Computed values

## BaTiO₃ (BTO) [No. 87]
PET-OMat-S (machine-learned potential) results
volume: 15.9 Å³/atom
measured: BaTiO3 (R3m): volume 12.83 Å³/atom (diffraction)

## CdS (cadmium sulphide) [No. 186]
PET-OMat-S+D3(BJ) (machine-learned potential) results
volume: 25.2 Å³/atom
measured: CdS (F-43m): volume 24.81 Å³/atom (diffraction)

## quartz-type gallium phosphate, biaxially strained by -0.75% in the (0001) plane
SevenNet-0+D3(BJ) (machine-learned potential) results
volume: 12.8 Å³/atom
measured: unstrained GaPO4 (P3121): volume 12.74 Å³/atom (293 K, diffraction)

## Ga3ScO6 [Cm]
PBEsol results
volume: 11.2 Å³/atom

## CsI₆RbSn [No. 216]
PBE+D3(BJ) results
volume: 43.1 Å³/atom

## PdNi7Si8 [Cm]
GFN1-xTB (tight binding) results
remark: doubtful: it relaxed to a cell whose proportions differ from the given one's by over 8%
volume: 14.2 Å³/atom

## KBBF (BBe₂F₂KO₃) [No. 155]
SevenNet-l3i5 (machine-learned potential) results
volume: 12.4 Å³/atom
measured: volume 11.78 Å³/atom (diffraction)

## Ca₃P₄ [No. 43]
r²SCAN results
volume: 22.4 Å³/atom

## CSi₇ [No. 6], uniaxially strained by -4.5% along [100]
MACE-MPA-0 (machine-learned potential) results
volume: 17.2 Å³/atom

## AsCa₃NbO₇ [No. 107]
PBE+D3(BJ) results
volume: 13.5 Å³/atom

## Ta2NbCN2 [Amm2]
PET-OMat-S (machine-learned potential) results
volume: 11.8 Å³/atom

## AgLuSe₂ [No. 19], uniaxially strained by +2.4% along [100]
r²SCAN results
volume: 24.2 Å³/atom

## AlGaIn₂O₆ [No. 8]
optB88-vdW results
volume: 12.2 Å³/atom

## CoNi₂RuSi₈ [No. 65], at 8 GPa
PBE results
volume: 13.0 Å³/atom

## CoNi3Si4 [Pm], +2% uniaxial strain along [010]
PBEsol results
volume: 11.7 Å³/atom

## AuCl₃In₂ [No. 164]
PET-OMat-S (machine-learned potential) results
volume: 28.5 Å³/atom

## Mn2NiZnAl4 [Pmmm], -4.5% biaxial strain in the (001) plane
PBE results
volume: 13.1 Å³/atom

## MoO₆W [No. 25]
PBEsol results
volume: 13.9 Å³/atom

## Al₂Ga₃Sb₅ [No. 44]
r²SCAN results
volume: 29.2 Å³/atom

## eta-Cu₂In
SevenNet-l3i5 (machine-learned potential) results
volume: 15.4 Å³/atom

## α-MnS [Fm-3m]
rev-vdW-DF2 results
remark: not the ground state
volume: 15.8 Å³/atom
measured: volume 17.82 Å³/atom (diffraction)

## NdO₃V [No. 221], at 3 GPa
PBEsol results
volume: 10.9 Å³/atom
measured: NdO3V (Pm-3m) at ambient pressure: volume 11.77 Å³/atom (diffraction)

## HfS₄Ti [No. 156]
PET-OMAD-S+D3(BJ) (machine-learned potential) results
volume: 18.9 Å³/atom

## CdHgS₄Zn₂ [No. 111]
Stillinger-Weber (force field) results
volume: 22.2 Å³/atom

## Co₂TiW [No. 123]
PET-OMat-S (machine-learned potential) results
volume: 13.1 Å³/atom

## GeSiTiZr [No. 25]
PBEsol results
volume: 16.5 Å³/atom

## Hf5C3Al2 [C2/m], at 3 GPa
LDA results
volume: 14.9 Å³/atom

## Fe₃Mn [No. 123], biaxially strained by +1% in the (100) plane
MEAM (force field) results
volume: 12.0 Å³/atom

## monoclinic TiO [C2/m], -2% biaxial strain in the (001) plane
PET-MAD-S 1.6 (machine-learned potential) results
volume: 10.4 Å³/atom
measured: unstrained TiO (C2/m): volume 10.80 Å³/atom (diffraction)

## LaNi₂Sn₂ [No. 139]
PBE results
volume: 21.7 Å³/atom

## Mo₂N₄NbZr [No. 65]
PBEsol results
volume: 10.4 Å³/atom

## Hf₂SSe₅Zr [No. 156], biaxially strained by +1.6% in the (0001) plane
LDA results
volume: 23.6 Å³/atom